DFT results

At the rev-vdW-DF2 level, a neutral vacancy on the Mo sublattice (site 2 of 2) in trigonal Mo2 S7 Se1 Ta2 (space group P3m1) (36-atom cell, from the pure elements) (remark: doubtful: it includes the strain energy of another functional's geometry) shows a formation energy E_f of 6.07 eV.
According to GGA-PBE, the (100) monoclinic Hf1 N3 Zr2 surface (space group P2_1/m) (16.8 Å film) has a DOS within ~0.2 eV of EF of 0.419 states/eV per atom.
According to HSE06, a 2D slab of 2H-SnS2 (space group P-3m1) (4 layers) has a calculated bandgap of 2.23 eV. Experiment gives SnS2 (P-3m1) a band gap of 2.27 eV (monolayer).
According to PBE+U, monoclinic N2 O1 Si1 Ti1 (space group Cm) has an electron effective mass of 2.01 mₑ.
At the GGA-PBEsol level, LiFe6Ge4 (space group R-3m) shows a volume of 12.2 Å3/atom. As measured, it has a volume of 13.13 Å³/atom (diffraction).
At the GGA-PBE level, the (11-20) WC-type NbN surface (7.4 Å film) shows an average distance from each atom to its closest neighbor of 2.149 angstrom, a distance between the top and bottom atomic planes of the slab of 5.729 angstrom and a smallest interatomic separation of 2.057 angstrom.
According to EAM (force field), the (110) orthorhombic Ag2 Al5 Ni1 surface (space group Pmm2) (9.3 Å film) has an E_surf of 1.01 J/m².
According to PET-OMat-S (machine-learned potential), triclinic Se3 Ta1 Te5 V1 (space group P1) has a B0 of 38 GPa.
At the rev-vdW-DF2 level, a neutral vacancy on the Mo sublattice (next to 3 S and 3 Se) in trigonal ordered MoS0.5Se1.5 (space group P3m1) (24-atom cell, from the pure elements) (remark: doubtful: it includes the strain energy of another functional's geometry) shows a formation energy E_f of 5.59 eV.
According to MACE-MPA-0 (machine-learned potential), tetragonal Fe1 Mn1 Ni2 (space group I-4m2) (remark: without LO-TO splitting) has a maximum zone-center phonon frequency (no LO-TO splitting) of 242 1/cm.
According to MACE-MPA-0 (machine-learned potential), triclinic Pb4 S1 Se1 Te2 (space group P-1) has a volume of 32.0 Å3/atom.
At the GGA-PBE level, BaSrTi2O6 (space group P4/mmm) shows a density of 5.480 g/cm³, an average distance from each atom to its closest neighbor of 2.154 angstrom, an a of 5.633 angstrom, a cell length c of 3.979 angstrom and a mean nearest-neighbour (NN) distance of titanium for a coordination number of 6 of 1.991 angstrom.
According to GGA-PBE, the (100) orthorhombic Ba1 O6 Ta2 surface (space group Pbam) (6.1 Å film) has an ionisation energy of 5.65 eV.
According to GGA-PBEsol, the (100) rutile CrO2 surface (space group P4_2/mnm) (8.8 Å film) has a DOS within ~0.2 eV of EF of 0.372 states/eV per atom and a spin polarisation near the Fermi level of 99.96 %.
At the rVV10 level, a sheet of CdFeBr4 (space group C2/m) (2 layers) shows an energy of cleavage of 0.28 J/m².
At the AM05 level, the neutral H interstitial in 3C-GaP (32-atom cell, Ga-rich) (remark: doubtful: it includes the strain energy of another functional's geometry) shows a formation energy E_f of 2.04 eV.
At the GGA-PBE level, hexagonal CoNiP (space group P-62m) shows a density of 7.598 g/cm³, an average distance from each atom to its closest neighbor of 2.223 angstrom, an a of 5.822 angstrom, a cell length c of 3.319 angstrom, a mean nearest-neighbour (NN) distance of nickel for a coordination number of 4 of 2.216 angstrom and a mean nearest-neighbour (NN) distance of cobalt for a coordination number of 4 of 2.404 angstrom.
At the r²SCAN level, the (100) orthorhombic Ni1 Pt1 Si2 surface (space group Pmn2_1) (7.0 Å film) shows a work function Φ of 4.93 eV.
At the GGA-PBEsol level, the (010) orthorhombic Hf1 Mo1 P2 surface (space group Imm2) (6.8 Å film) shows a density of states at the Fermi energy of 0.793 states/eV per atom.
According to GGA-PBE, the (110) surface of HfZrN2 (space group P4/mmm) (4.6 Å film) has an E_surf of 1.46 J/m².
According to PBE+D3(BJ), Ti2Sn2S7Se (space group Cm) has a mean spacing of neighbouring layers of 5.601 angstrom.
According to HSE06, rhombohedral Sb2 Se2 Sn1 Te2 (space group R3m) (remark: doubtful: the gap is so narrow that the bands may be crossed or inverted) has a calculated Eg (direct) of 0.122 eV.
According to GGA-PBEsol, the (11-20) surface of Ge2SiC (space group P3m1) (5.2 Å film) has a work function Φ of 4.78 eV.
At the LDA level, Ba on the Y site in tetragonal YOCl (space group P4/nmm) (1 in 8) (remark: doubtful: it relaxed to a cell whose proportions differ from the given one's by over 8%) shows a calculated widest DOS gap near the Fermi level EF of 4.616 eV and a calculated occupied-unoccupied gap of 0.000 eV.